| Formula | Symmetry | Method | QP energy gap at the vertex-corrected QSGW level [eV] | Smallest direct gap in vertex-corrected quasiparticle self-consistent GW [eV] | observed |
|---|---|---|---|---|---|
| CaMg2N2 | P-3m1 | QSGW with the vertex | 3.98 | 3.98 | band gap 3.2 eV (trigonal P-3m1, powder, 300 K, diffuse reflectance) |
| zincblende zinc sulphide | F-43m, #216 | QSGW with the vertex | 3.93 | 3.93 | band gap 3.6 eV (sphalerite, at Γ), band gap 3.8 eV (zincblende, direct) |